DFT results

crystal & symmetry & system & method & remark & calculated band gap E$_{g}$ [eV] & experiment \\
\hline
cadmoselite (CdSe) & - & +1.6% biaxial strain in the (11-20) plane & DFT-PBEsol & - & 0.4 & unstrained CdSe (P63mc): band gap = 1.75 eV (298 K) \\
RbSnSb & R3m & - & DFT (LDA) & - & 0.3 & - \\
CaSnO3 & C2/m & - & r²SCAN+rVV10 & - & 2.9 & CaSnO3 (orthorhombic perovskite): band gap = 4.4 eV \\
BaAs2B2O7 & R32 & - & DD-PBE0 & - & 6.3 & - \\
AgGeSeS2 & C2/m & +3% biaxial strain in the (001) plane & HSE06+D3(BJ) & - & 0.0 & - \\
BaAs & P$\bar{6}$m2 & - & DFT-PBEsol & - & 0.2 & - \\
Ba$_{2}$ScBiO$_{6}$ & R$\bar{3}$ & -1% biaxial strain in the (0001) plane & hybrid DFT (HSE06) & doubtful & 3.8 & - \\
HgSn3Te3Se & Amm2 & on the lattice of PbSn3Te3Se & LAK & - & 0.0 & - \\
HgZn$_{3}$S$_{2}$Se$_{2}$ & Pm & +3% uniaxial strain along [100] & DD-PBE0+SOC & - & 1.6 & - \\
TeO3 & R-3c & -2% biaxial strain in the (0001) plane & DFT-PBEsol & - & 1.3 & unstrained TeO3 (VF3-type rhombohedral (phase I, beta-TeO3), R-3c): band gap = 3.25 eV (powder) \\
Zr$_{3}$Cu$_{2}$ & I4/mmm & - & HSE12s+SOC & - & 0.0 & - \\
HfCu$_{2}$ & P6/mmm & - & hybrid DFT (HSE06) & - & 0.0 & - \\
Cd$_{3}$Zn$_{2}$Se$_{2}$S$_{2}$Te & Imm2 & - & r²SCAN+SOC & - & 0.9 & - \\
ordered ZnS$_{0.5}$Se$_{0.5}$ & I$\bar{4}$2d & -1% biaxial strain in the (110) plane & r²SCAN+D4 & - & 2.3 & - \\
CuGa$_{2}$AsS$_{2}$ & I$\bar{4}$m2 & +2% uniaxial strain along [100], other dimensions held & rSCAN & - & 0.2 & - \\
HfTiSe$_{2}$Te$_{2}$ & Pm & - & DFT (LDA) & - & 0.0 & - \\